Simulation summary

rhombohedral CdSnO$_3$, (10-10) in-plane biaxial strain of +2%
functional: GGA-PBEsol
c-axis length: 15.29 angstrom
mass per unit volume: 6.946 g/cm3
avg. NN distance r$_{NN}$: 2.101 angstrom
shortest center-to-vertex distance in the O coordination polyhedron: 2.062 angstrom
maximum distance from O to its first-shell neighbors: 2.264 angstrom
strain along the (10-10) plane normal: -1.774 %
experiment: unstrained CdSnO3 (R-3): a = 5.453, c = 14.96 Å; unstrained CdSnO3 (perovskite type, Pnma): density 7.615 g/cm³ (X-ray cell volume)

MgTiCo6C2 in P4/mmm, tetragonal, ε_[100] = -2%, uniaxial
functional: GGA-PBEsol
c-axis length: 7.497 angstrom
mass per unit volume: 7.354 g/cm3
avg. NN distance r$_{NN}$: 1.991 angstrom
shortest center-to-vertex distance in the Ti coordination polyhedron: 2.529 angstrom
maximum distance from Ti to its first-shell neighbors: 2.603 angstrom
strain averaged over the two transverse directions: 0.491 %

alpha-Cr$_2$O$_3$, (10-10) in-plane biaxial strain of +1%
functional: r2SCAN meta-GGA
c-axis length: 13.80 angstrom
mass per unit volume: 5.158 g/cm3
avg. NN distance r$_{NN}$: 1.970 angstrom
shortest center-to-vertex distance in the O coordination polyhedron: 1.970 angstrom
maximum distance from O to its first-shell neighbors: 2.028 angstrom
strain along the (10-10) plane normal: -0.918 %
experiment: unstrained Cr2O3 (R-3c): a = 4.957, c = 13.592 Å (diffraction), density 5.22 g/cm³ (296 K, bulk)

Bi$_3$SbTe$_6$ in R3m, (001) in-plane biaxial strain of +0.5%
functional: PBE+D3(BJ)
c-axis length: 60.04 angstrom
mass per unit volume: 7.570 g/cm3
avg. NN distance r$_{NN}$: 3.088 angstrom
shortest center-to-vertex distance in the Sb coordination polyhedron: 3.024 angstrom
maximum distance from Sb to its first-shell neighbors: 3.168 angstrom
strain along the (001) plane normal: -0.522 %

In2Ga2AlAs5 in R3m, +1% uniaxial strain along [11-20]
functional: GGA-PBEsol
c-axis length: 50.55 angstrom
mass per unit volume: 5.113 g/cm3
avg. NN distance r$_{NN}$: 2.487 angstrom
shortest center-to-vertex distance in the As coordination polyhedron: 2.444 angstrom
maximum distance from As to its first-shell neighbors: 2.637 angstrom
strain averaged over the two transverse directions: -0.265 %

Sc2BiFeO6 in R3, +3% biaxial strain in the (11-20) plane
functional: GGA-PBEsol
c-axis length: 14.64 angstrom
mass per unit volume: 5.996 g/cm3
avg. NN distance r$_{NN}$: 2.043 angstrom
shortest center-to-vertex distance in the Bi coordination polyhedron: 2.341 angstrom
maximum distance from Bi to its first-shell neighbors: 2.405 angstrom
strain along the (11-20) plane normal: -2.687 %

NiAs-type MoN in P6$_3$/mmc, (10-10) in-plane biaxial strain of +1.5%
functional: GGA-PBE
c-axis length: 5.770 angstrom
mass per unit volume: 8.885 g/cm3
avg. NN distance r$_{NN}$: 2.191 angstrom
shortest center-to-vertex distance in the N coordination polyhedron: 2.191 angstrom
maximum distance from N to its first-shell neighbors: 2.199 angstrom
strain along the (10-10) plane normal: -1.053 %
experiment: unstrained MoN (phase not stated): density 9180 kg/m³

anatase-type SnO2 in I41/amd
functional: GGA-PBE
remark: doubtful
c-axis length: 10.38 angstrom